Simulation summary

When defect stannite ZnGa2Se4 [I-42m] (on the lattice of ZnAl2Se4) is calculated with TASK, the calculated E$_g$ is 2.37 eV. As measured, unstrained ZnGa2Se4 (defective stannite, I-42m) has a band gap of 2.32 eV (single crystal, 298 K, optical absorption). When BaCoF$_6$ [R$\bar{3}$m] is calculated with HSE06, the V/N is 14.3 Å^3/atom. We ran PBEsol+D3 on K$_2$AuH$_5$ [I4mm] and found that its calculated minimum direct band gap is 1.705 eV. When Cs$_2$NaIrCl$_6$ [Fm$\bar{3}$m] is calculated with HSE06, the calculated E$_g$ is 3.11 eV. We ran LDA on BaSrInAsO$_6$ [F$\bar{4}$3m] and found that its E$_{form}$ is -2.39 eV/atom. We ran PBEsol on NaMnSb [P4/nmm] and found that its V/N is 24.6 Å^3/atom. We ran HSE06 on Mn$_4$ZnSSeTe$_3$ [Cm] (remark: not the ground state) and found that its largest on-site spin moment is 4.628 Bohr magnetons. We ran PET-OMAD-S (machine-learned potential) on Si$_3$C$_2$ [Cm] ((001)-plane biaxial strain: +1.6%) (remark: without LO-TO splitting) and found that its ω$_{max}$(Γ) is 971 cm^-1. We ran WC on Sr$_2$NiSi$_3$ [Pmm2] and found that its V/N is 21.8 Å^3/atom. When LiCu$_2$VS$_4$ [P$\bar{4}$2m] is calculated with r2SCAN, the E$_{form}$ is -0.92 eV/atom. When Rb2Zn2OSeS [Cm] is calculated with r²SCAN+rVV10, the calculated E$_g$ is 2.50 eV. When Ru4CuPtAl6 [C2/m] is calculated with SCAN (remark: doubtful: it includes the strain energy of another functional's geometry), the mixing energy relative to Ru$_2$PtAl$_3$ and Ru$_2$CuAl$_3$ in the Cmmm structure is -23.61 meV/atom.